DFT results

Compound  Space group  System  experimental value  Method  Remark  Result
Al₅P₂As₃  I4̄m2, no. 119  -  -  DFT (r2SCAN)  -  calculated density 3.194 g/cm³; mean nearest-neighbor separation 2.418 Å; lattice parameter along the a axis 3.960 Å; c 27.95 Å; average of the 4 shortest interatomic distances from the Al site 2.424 Å
Ta₃NbCo₄Ge₄  P4̄3m, no. 215  -0.5% uniaxial strain along [110]  -  r²SCAN+rVV10  -  strain-induced change in total energy 0.345 meV atom⁻¹; uniaxial stress (+ tensile, − compressive) -1.472 GPa
ZnCd₃SSe₂Te  Amm2, no. 38  -  -  DFT (PBEsol)  -  shear sound speed (polycrystalline) 1.728 km s⁻¹; elastic Debye temperature θD 192.6 K
AuAsO2  P21/m  +0.8% biaxial strain in the (001) plane  -  SevenNet-l3i5 (machine-learned potential)  doubtful: it relaxed to a cell whose proportions differ from the given one's by over 8%  strain-induced change in total energy 0.392 meV atom⁻¹; average in-plane stress (σxx + σyy)/2 (tensile > 0) 0.480 GPa
SrCu₂O₂  I4₁/amd, no. 141  +2% uniaxial strain along [001], other dimensions held  unstrained SrCu2O2 (I41/amd): band gap 3.3 eV  DFT (PBEsol)  -  calculated lowest direct band-gap energy E_dir 1.768 eV
GaAl₆BN₈  P4̄m2, no. 115  -  -  M06-HF  -  calculated lowest direct band-gap energy E_dir 9.970 eV
YPd₂Ge₂  I4/mmm, no. 139  +1% uniaxial strain along [100]  -  DFT (PBEsol)  -  DOS near EF (about ±0.2 eV) 0.509 states/eV per atom; strain-induced change in total energy 0.471 meV atom⁻¹; uniaxial stress (+ tensile, − compressive) 0.980 GPa
BaAg₂Ge₂  I4/mmm, no. 139  -  -  WC  -  calculated band gap Eg 0.00 eV
B2 NiMn  -  +4.5% uniaxial strain along [001]  -  DFT (r2SCAN)  doubtful; without LO-TO splitting  highest optical phonon frequency at Γ 264 cm-1
MgZnSi2O6  I222  -  -  DFT (PBEsol)  -  heat of formation -2.55 eV/atom
cubic double perovskite barium zinc tungstate  -  +3.6% biaxial strain in the (110) plane, other dimensions held  -  DFT (r2SCAN)  -  strain-induced change in total energy 32.50 meV atom⁻¹; average in-plane stress (σxx + σyy)/2 (tensile > 0) 9.793 GPa
ScMnNi₄  F4̄3m, no. 216  -  -  hybrid DFT (HSE06)  -  lowest ω_opt(Γ) (< 0 if imaginary) 123.1 cm-1